In experiments on Ca5(PO4)3F (P63/m), the bulk modulus is 94 GPa (fluorapatite, mineral, ultrasonic). When hexagonal pentacalcium fluoride triphosphate (P6₃/m) is calculated with B3LYP, the B_0 is 83 GPa. As measured, NiFe2O4 (Fd-3m) has a bulk modulus of 198.2 GPa (single crystal, from measured single-crystal elastic constants). When inverse spinel diiron nickel tetraoxide (Imma) is calculated with vdW-DF2, the B_0 is 156 GPa. In the lab, PbTe (Fm-3m) shows a bulk modulus of 39.8 GPa. We ran AM05 on rock-salt lead monotelluride and found that its B_0 is 42 GPa. Experimentally, TbN (Fm-3m) has a bulk modulus of 176 GPa (high-pressure X-ray powder diffraction to 43 GPa). We ran SCAN on rock-salt terbium(III) nitride and found that its B_0 is 178 GPa. In the lab, Sc2O3 (Ia-3) shows a bulk modulus of 154 GPa. When cubic Sc2O3 (Ia-3) is calculated with optB88-vdW, the B_0 is 174 GPa. Experimentally, Be3Al2Si6O18 (P6/mcc) has a bulk modulus of 181 GPa (beryl, 298 K, adiabatic, Voigt-Reuss-Hill average). We ran optB86b-vdW on beryl (Be₃Al₂Si₆O₁₈) and found that its B_0 is 174 GPa. Measurements on NiSi (Pnma) find a bulk modulus of 165 GPa (powder, 300 K, synchrotron X-ray diffraction in a diamond anvil cell). When B31 nickel monosilicide is calculated with BLYP, the B_0 is 134 GPa. When NaLiHSiB3O8 (P21/c) is calculated with BLYP, the B_0 is 51 GPa. Experimentally, Na (Im-3m) has a bulk modulus of 6.815 GPa (bcc). We ran optB86b-vdW on Na (Im-3m) and found that its B_0 is 8 GPa. When hexagonal Cs2 O12 Te1 W3 (P6₃) is calculated with vdW-DF2, Reuss's bound, as under hydrostatic pressure, the B_0 is 44 GPa. In the lab, TmPO4 (I41/amd) shows a bulk modulus of 144 GPa (zircon, 300 K, high-pressure XRD). We ran RPBE on xenotime thulium(III) phosphate and found that its B_0 is 124 GPa. Experiment gives AgAuTe4 (P2/c) a bulk modulus of 41.1 GPa (low-pressure monoclinic P2/c, single crystal, 300 K, high-pressure XRD). When AgAuTe4 (P2/c) is calculated with HSEsol, the B_0 is 38 GPa. As measured, FeTiO3 (R-3) has a bulk modulus of 177 GPa (ilmenite, K' fixed at 4, high-pressure X-ray diffraction). We ran PBEsol, Reuss's bound at 300 K, on the crystal relaxed again in that on ilmenite iron titanium trioxide (R3̄) and found that its B_0 is 184 GPa. Experimentally, SmAlO3 (Pnma) has a bulk modulus of 198 GPa (perovskite, isotropic aggregate). We ran vdW-DF3-opt2 on samarium monoaluminate perovskite and found that its B_0 is 191 GPa. Measurements on As (R-3m) find a bulk modulus of 63.1 GPa (298 K). We ran GGA-PBEsol on gray arsenic and found that its B_0 is 57 GPa. When rhombohedral Al3 H6 K1 O14 S2 (R3̄m) is calculated with HSE06+D3, the B_0 is 70 GPa.